Calculated properties

## w-BN [P6₃mc], +0.5% uniaxial strain along [0001]
HSE06@PBE results
calculated smallest direct gap: 9.982 eV
measured: BN (hexagonal (layered), P63/mmc): smallest direct gap = 6.42 eV (film, 300 K, photocurrent excitation spectroscopy)